r²SCAN predicts that cubic Li4ScF7 in F-43m, No. 216 has a bulk modulus of 59 GPa.
r2SCAN+rVV10 predicts that monoclinic LuAs3O9 in Cc, No. 9 has a magnetic moment of 0.00 μB/atom.
r²SCAN gives rhombohedral AgCdF3 in R3c, No. 161 a formation energy of -1.92 eV/atom.
r²SCAN gives orthorhombic PrPdSn in Pnma, No. 62 a density of 8.48 g/cm³, an energy above competing phases of -43 meV/atom and a states at Fermi level of 0.65 per eV per atom.
r²SCAN predicts that hexagonal CoSn8 in P-62m, No. 189 has a formation energy of 0.18 eV/atom.
diffusion Monte Carlo on cohesion (with LDA's fixed nodes) predicts that pyrite-type MgSe2 has a cohesive energy by diffusion Monte Carlo of 3.25 eV per atom.
r²SCAN predicts that rhombohedral MnPd3O8 in R-3m, No. 166 has a formation energy of -0.81 eV/atom.
HSE gives orthorhombic Ca5V3O12 in Pnma, No. 62 a calculated least direct gap of 0.64 eV.
HSE predicts that Be3Al2Si6O18 in P6/mcc has a calculated least direct gap of 7.32 eV. In the lab, Be3Al2Si6O18 (P6/mcc) shows a band gap of 8.9 eV (single crystal, 300 K, estimate from VUV reflection and luminescence excitation spectra).
r²SCAN gives cubic TaRu3 in Pm-3m, No. 221 a bulk modulus of 300 GPa.
r²SCAN gives AgBO2 in Cc a formation energy of -1.62 eV/atom.
HSE gives Gd3TaO7 in Cmcm a calculated band gap of 4.83 eV.